M06 run on Mg2LaTaO6 (C2/m) finished: calculated band gap E_g = 5.36 eV
HSEsol run on Mn2IrRh2PtAl2 (P-4m2), P-4m2 order with 100% unlike pairs finished: calculated band gap E_g = 0.00 eV
HSE06+D3(BJ) run on tantalum disulfide (R-3m, no. 166), under an applied pressure of 6 GPa finished: calculated band gap E_g = 0.00 eV
HSE06 run on Li7TaO6 (R3, no. 146), +1% (10-10) biaxial strain finished: calculated band gap E_g = 6.11 eV
LDA run on gallium(III) sulfide (R-3m, no. 166), under an applied pressure of 6 GPa finished: calculated band gap E_g = 0.00 eV [lab value: Ga2S3 (α) at ambient pressure: optical gap 3.42 eV (77 K)]
GLLB-SC run on K2NaYCl6 (R-3) finished: calculated band gap E_g = 9.20 eV
sX-LDA run on Na2InGaTe4 (Amm2, no. 38) finished: calculated band gap E_g = 0.76 eV
HSE06 run on tin monoxide (Pca2_1, no. 29), uniaxial [100] strain of +1.5% finished: calculated band gap E_g = 2.25 eV [lab value: unstrained SnO (P4/nmm): band gap 0.7 eV (indirect, optical absorption)]
PBE0-1/3 run on SrHOI (C2/m), on the lattice of SrHOBr finished: calculated band gap E_g = 6.87 eV
DD-RSH-CAM run on Cu2CdHfSe4 (I-42m, no. 121), uniaxial [001] strain of -1% finished: calculated band gap E_g = 2.31 eV
HSE06@PBE run on vacancy-ordered double perovskite cesium hexachlorostannate finished: calculated band gap E_g = 4.03 eV [lab value: optical gap 4.53 eV (powder, diffuse reflectance)]
HSE06 run on Ga2Al2PSb3 (P1, no. 1), P1-type order, 42% pairs of dissimilar atoms finished: calculated band gap E_g = 1.07 eV
HSE06 run on Sc6Zr3SO2 (C2/m, no. 12) finished: calculated band gap E_g = 0.00 eV
r²SCAN run on Ca4NiSe5 (R-3m, no. 166) finished: calculated band gap E_g = 1.25 eV
HSE06+D3(BJ) run on ordered Ta0.5Nb0.5S2 (P-3m1, no. 164), +1% (0001) biaxial strain finished: calculated band gap E_g = 0.00 eV
HSE06 run on La2S2Te (I4/mmm) finished: calculated band gap E_g = 1.84 eV
GGA-PBEsol run on Ta3HfO8 (Cmmm, no. 65) finished: calculated band gap E_g = 0.00 eV
GGA-PBEsol run on Ta8CoPd3 (P4/mmm, no. 123) finished: calculated band gap E_g = 0.00 eV
HSE06 run on CdZn3SSe3 (Cm, no. 8) finished: calculated band gap E_g = 2.20 eV
HSE06 run on Zr4HfSiN2 (P-6m2, no. 187), +2.4% biaxial strain in (0001), no Poisson relaxation finished: calculated band gap E_g = 0.00 eV
HSE06 run on beta-chromium phosphate (Cmcm, no. 63), spin polarization neglected finished: calculated band gap E_g = 0.00 eV
HSE06+D3(BJ) run on C52H62Si2 (P-1, no. 2) finished: calculated band gap E_g = 0.89 eV
HLE17 run on Pb3HgTe4 (R-3m) finished: calculated band gap E_g = 0.44 eV
LC-ωPBE run on SO3 (P-421c) finished: calculated band gap E_g = 13.48 eV